With PET-MAD-S 1.6 (machine-learned potential), we obtain for cubic perovskite BaMoO3 (at 5 GPa) a lowest optical phonon at the zone centre (negative if imaginary) of 154.2 cm⁻¹. With RPBE, we obtain for CsCl-type cobalt aluminide (remark: doubtful: it includes the strain energy of another functional's geometry) a formation energy of -0.56 eV per atom. In the lab, CoAl (Pm-3m) shows a formation enthalpy of -108.4 kJ/mol, or -0.5616 eV/atom (B2). With B3LYP, we obtain for BN in P-6m2 a calculated band gap of 6.08 eV. Experiment gives it an optical gap of 6.04 eV (deep-UV cryogenic micro-photoluminescence of the exciton). With PBEsol, we obtain for InGa2P3 in Imm2 (remark: doubtful: it includes the strain energy of another functional's geometry) a formation energy of -0.31 eV per atom. Calculations on sodium tetraselenophosphate (Na3PSe4) in I-43m (on the lattice of Na3SbSe4) with r2SCAN (remark: without LO-TO splitting) yield a highest zone-center phonon of 407 cm⁻¹. With PET-MAD-S 1.6 (machine-learned potential), we obtain for K2AuGaCl6 in Fm-3m a volume of 25.8 Å³ per atom. With MACE-MPA-0 (machine-learned potential), we obtain for LiAgTa2O6 in R3 (-3% biaxial strain in the (0001) plane) an energy relative to the unstrained cell of 16.60 meV/atom and a mean in-plane stress, positive in tension of -7.841 GPa. With PBEsol, we obtain for KLiTa2Se6 in R3 a density of 6.215 g/cm³, a mean distance to the nearest neighbour of 2.561 Å, a lattice constant a of 6.922 Å, a lattice constant c of 17.03 Å and a mean distance from the Se site to its first shell of neighbours of 2.622 Å.